Q: What does HSE06@PBE give for the (001) surface plane of rutile HfO2 (11.2 Å thick film)?
A: The calculated band gap is 5.07 eV.
As measured, bulk HfO2 (phase not stated) has a band gap of 5.6 eV.

Task: estimate the DFT-HSE06 result for the (10-10) surface of wurtzite MgO [P63mc] (14.3 Å film).
Answer: calculated band gap 4.38 eV
When bulk MgO (Fm-3m) is measured, the band gap is 7.8 eV.

Q: What does DFT-PBE give for the (100) surface plane of InGaN2 [Pmn21, orthorhombic] (10.2 Å thick film)?
A: The calculated band gap is 0.75 eV.
In experiments on In0.5Ga0.5N (alloy, wurtzite, P63mc), the band gap is 1.75 eV (film, 295 K, optical absorption).

Task: estimate the DFT-PBEsol result for HfNbCN [R3m, rhombohedral].
Answer: calculated band gap 0.00 eV

Q: What does WC give for rock-salt KF?
A: The calculated band gap is 5.97 eV.
When it is measured, the optical gap is 9.8 eV (lowest absorption peak).

Q: What does HSE06@PBE give for the (110) surface of C [Fd-3m] (15.1 Å film, hydrogen-capped)?
A: The calculated band gap is 2.72 eV.
When bulk C (diamond, Fd-3m) is measured, the band gap is 5.47 eV (300 K).

Q: What does r2SCAN+D3(BJ) give for a sheet of In2SeS [P63mc, hexagonal] (thickness 1 layer)?
A: The calculated band gap is 2.19 eV.

Q: What does DFT-r2SCAN give for ZrTiGe2Si2 [F222, orthorhombic]?
A: The calculated band gap is 0.00 eV.

Q: What does B3LYP give for orthorhombic LaScO3 [Pnma]?
A: The calculated band gap is 6.17 eV.
In the lab, it shows a band gap of 6.0 eV (onset of optical conductivity).

Task: estimate the DFT-PBEsol result for alpha-cristobalite SiO2 [P43212, tetragonal].
Answer: calculated band gap 5.64 eV
In the lab, SiO2 (phase not stated) shows a band gap of 9.0 eV (indirect).

Q: What does PBE0@PBE give for the (010) surface plane of HfZrO4 [P21/m, monoclinic] (5.4 Å thick film)?
A: The calculated band gap is 6.29 eV.

Task: estimate the GW (G0W0@PBE) result for Sb2S3 [C2/m, monoclinic].
Answer: calculated band gap 1.62 eV
In the lab, Sb2S3 (antimonite, Pnma) shows a band gap of 1.7 eV.

Task: estimate the DFT-HSE06 result for ScB2AlN4 [P3m1, trigonal].
Answer: calculated band gap 3.17 eV

Q: What does DFT (LDA) give for the (11-20) surface plane of HfWCN [P3m1, trigonal] (4.5 Å thick film)?
A: The calculated band gap is 0.00 eV.

Q: What does LAK give for a sheet of ZrSn2PtSe8 [P2/m, monoclinic] (thickness 1 layer)?
A: The calculated band gap is 0.82 eV.

Q: What does PBE0@PBE give for InGaSSe [R3m]?
A: The calculated band gap is 1.63 eV.

Q: What does DFT-PBEsol give for the (001) surface of Hg2P3Cl [C2/c] (3.7 Å film)?
A: The calculated band gap is 1.90 eV.

Q: What does DFT-HSE06 give for a sheet of β-GaS [P63/mmc] (4 layers)?
A: The calculated band gap is 2.50 eV.
Measurements on GaS (hexagonal layered, P63/mmc) find an optical gap of 3.02 eV (few layers, film, 2 layers, UV-visible absorption spectroscopy).

Q: What does PBE+SOC give for diamond-cubic Ge?
A: The calculated band gap is 0.00 eV.

Q: What does GW (G0W0@PBE) give for H2YGaO4 [Pm]?
A: The calculated band gap is 4.96 eV.

Task: estimate the HSE06@PBE result for the (001) surface plane of SnGeO4 [I41/a, tetragonal] (8.0 Å thick film).
Answer: calculated band gap 2.99 eV

Task: estimate the HSE06@PBE result for LuInAl2O6 [R3].
Answer: calculated band gap 4.58 eV

Q: What does vdW-DF-cx give for the (100) surface of IrPtSi2 [Pmn21] (5.3 Å film)?
A: The calculated band gap is 0.00 eV.

Q: What does DFT (LDA) give for the (110) surface plane of FeNi2 [I4/mmm, tetragonal] (8.9 Å thick film)?
A: The calculated band gap is 0.00 eV.